With DFT (PBEsol), we obtain for an isolated sheet of MoO3 (molybdenum(VI) oxide) an electron effective mass m* of 0.57 m_e. With DFT (PBEsol), we obtain for Hf2Zr2WC5 (R-3m) (-0.5% biaxial strain in the (0001) plane) a cell volume per atom of 11.9 Å3/atom. With r2SCAN meta-GGA, we obtain for hexagonal NiTe (nickel(II) telluride) (P63/mmc, #194) (on the lattice of PdTe) a total magnetic moment per atom of 0.09 μB/atom. With SevenNet-0 (machine-learned potential), we obtain for MnCl2 (Fm-3m) (remark: not the ground state; doubtful: it includes the strain energy of another functional's geometry) a relative energy E_rel (reference: R-3m structure) of 326.4 meV atom⁻¹. With DFT (PBE), we obtain for orthorhombic Ti4CN3 (Cmmm, #65) (+1.6% uniaxial strain along [001]) a cell volume per atom of 9.8 Å3/atom. Calculations on Tc2N3F3 (C2) with rev-vdW-DF2 yield a cell volume per atom of 12.5 Å3/atom. With PET-OMat-S (machine-learned potential), we obtain for rhombohedral Ag2Ni3SbO8 (R-3m, #166) a cell volume per atom of 12.2 Å3/atom. Calculations on zinc-blende CdTe (F-43m) (+1% biaxial strain in the (111) plane) with HSE06 hybrid DFT yield a computed energy band gap of 1.34 eV. Experiment gives unstrained CdTe (F-43m) a band gap of 1.44 eV (298 K). Calculations on a sheet of WNbS4 with DFT (PBE) yield a density of states within about 0.2 eV of the Fermi energy of 0.452 states/eV per atom. With PET-OMAD-S (machine-learned potential), we obtain for tetragonal ordered AlAs0.5Sb0.5 (P4/mmm, #123) (remark: without LO-TO splitting) a highest Γ-point phonon frequency of 264 cm^-1. Calculations on an isolated sheet of ordered SiAs0.5P0.5 (+2% biaxial strain in its plane) with HSE06@PBE yield a computed energy band gap of 2.32 eV. With DFT (PBE), we obtain for monoclinic PbCdI4 (P2/m, #10) a computed minimum direct band gap of 2.448 eV. Calculations on rhombohedral ordered Mg0.5Zn0.5O (R-3m, #166) with DFT-LDA yield a computed energy band gap of 2.90 eV. In experiments on Mg0.5Zn0.5O (alloy, P63mc), the band gap is 4.5 eV (film). With PBE0@PBE, we obtain for rhombohedral GaAlO3 (R3c, #161) (+1.5% biaxial strain in the (10-10) plane, other dimensions held) a computed minimum direct band gap of 6.145 eV. As measured, GaAlO3 (alloy, R-3c) has a band gap of 6.45 eV (film, XPS energy-loss onset). Calculations on SrHgO2 (Pnma) with DFT (PBE) yield an enthalpy of formation of -1.51 eV/atom. Calculations on Cu2S (I41/amd) (+1.5% biaxial strain in the (001) plane) with DFT (PBEsol) yield a strain along the (001) plane normal of -1.897 %.